Compound & Symmetry & System & observed & Functional & Average volume per atom [Å3/atom] \\
\hline
wurtzite zinc(II) oxide & - & - & volume = 11.80 Å³/atom (diffraction) & PBE & 12.3 \\
TaNb4VN6 & P-6 & -1% [1-100] uniaxial strain & - & PBEsol & 10.8 \\
CuIn2Bi2 & I4mm & - & - & PBE+D3(BJ) & 24.7 \\
WMo & Cmmm & (010) in-plane biaxial strain of -0.75% & - & PW91 & 15.8 \\
PtIr3GeSi3 & Pm & - & - & PBE & 15.1 \\
GeSi2C2Sn & Imm2 & under an applied pressure of 6 GPa & - & LAK & 14.8 \\
Co2NiIn & I4/mmm & (001) in-plane biaxial strain of +1.2% & - & PET-OMat-S (machine-learned potential) & 13.2 \\
MgHgBr4 & P-4m2 & - & - & PBE+D3 & 32.8 \\
Pt2CuAl6 & I4/mmm & (001) in-plane biaxial strain of -0.75% & - & PBE & 17.0 \\
CoFe & Cmmm & - & CoFe (Pm-3m): volume = 11.66 Å³/atom (diffraction) & PBEsol & 10.9 \\
Sc3In2Ga3 & P-6m2 & - & - & LDA & 19.7 \\
GeTaCSn & Pmm2 & - & - & PBEsol & 19.2 \\
TlCrTe2 & P4/mmm & - & - & PBE & 28.0 \\
Y5Pb3 & P6_3/mcm & - & - & PBEsol & 28.3 \\
Hf6NiSb2 & P-62m & -1% biaxial strain in the (0001) plane & - & PBEsol & 19.8 \\
GaAlAs2 & P3m1 & - & - & AM05 & 22.9 \\
WMoS4 & P-3m1 & - & - & rev-vdW-DF2 & 18.0 \\
MgSnO2 & P4mm & under an applied pressure of 2 GPa & - & PBE+D3(BJ) & 15.9 \\
PbH2 (lead dihydride) & Pnma & - & - & PBEsol & 15.5 \\
Li3CuB4C4 & P2/m & +1.5% [001] uniaxial strain & - & PBE & 8.1 \\
GeSi3 & P3m1 & under an applied pressure of 0.5 GPa & - & revPBE & 21.4 \\
HfZr2GeO8 & Amm2 & - & - & PBEsol & 10.8 \\
MgZn2O3 & Imm2 & +0.8% biaxial strain in the (001) plane & - & LDA & 11.5 \\
SrSnO3 (strontium stannate) & Imma & - & SrSnO3 (Pnma): volume = 13.07 Å³/atom (diffraction) & PET-OMat-S (machine-learned potential) & 13.8 \\